mullite-type Ga4Bi2O9; HSE; computed Eg: 4.3 eV [lab value: band gap 2.75 eV (powder)]
BeCd4Se5 (I-4, no. 82); r2SCAN+rVV10; computed Eg: 1.5 eV
CaPtIn (Pnma); r²SCAN; computed Eg: 0.0 eV
ZnCaF4 (I4_1/a, no. 88); HSEsol; computed Eg: 7.7 eV
BiY5Te4 (Immm, no. 71); r2SCAN+rVV10; computed Eg: 0.0 eV
ScSiH (Cmcm, no. 63); HSE; computed Eg: 0.0 eV
La3P2Te (P-3m1); r²SCAN; computed Eg: 0.0 eV
BeZn3S4 (I-42m, no. 121); DD-r2SCANH with spin-orbit coupling; computed Eg: 4.6 eV
t-zirconia; G0W0 with spin-orbit coupling; computed Eg: 6.1 eV [lab value: band gap 5.8 eV (tetragonal)]
MgZn9Al2 (I41/amd); r²SCAN; computed Eg: 0.0 eV
Bi4Au3Sm3 (I-43d, no. 220); HSE (remark: 4f levels left out); computed Eg: 0.7 eV
BaGd2S4 (Pnma); HSE; computed Eg: 2.7 eV
Nb-1212 (NbCu2GdSr2O8) (I4/mcm, no. 140); r2SCAN+U; computed Eg: 1.3 eV
Ta2NaRbO6 (Fm-3m, no. 225); DD-RSH-CAM with spin-orbit coupling; computed Eg: 4.5 eV
Tm2SrO4 (Pnma, no. 62); HSE (remark: 4f levels left out); computed Eg: 5.4 eV
CuGePS (R3m); HSE; computed Eg: 0.7 eV
Gd3WO9B (P6_3, no. 173); HSE; computed Eg: 4.8 eV
La2Y3Ge4 (P21/c); r2SCAN+rVV10; computed Eg: 0.0 eV
W2CuLi2O8 (P-1, no. 2); r2SCAN+U; computed Eg: 1.5 eV
In2SiO5 (C2/c, no. 15); G0W0 with spin-orbit coupling; computed Eg: 4.1 eV
Ti5CaO11 (Pnma, no. 62); HSE; computed Eg: 4.3 eV
Be2Ge2AsP3 (C2, no. 5); DD-r2SCANH with spin-orbit coupling; computed Eg: 1.5 eV
gamma-triphosphorus pentanitride; r²SCAN; computed Eg: 3.2 eV [lab value: P3N5 (amorphous): optical gap 5.1 eV (film, approximate value)]
AlSb (aluminum antimonide) (F-43m, no. 216); DD-r2SCANH with spin-orbit coupling; computed Eg: 1.7 eV [lab value: band gap 1.62 eV (300 K)]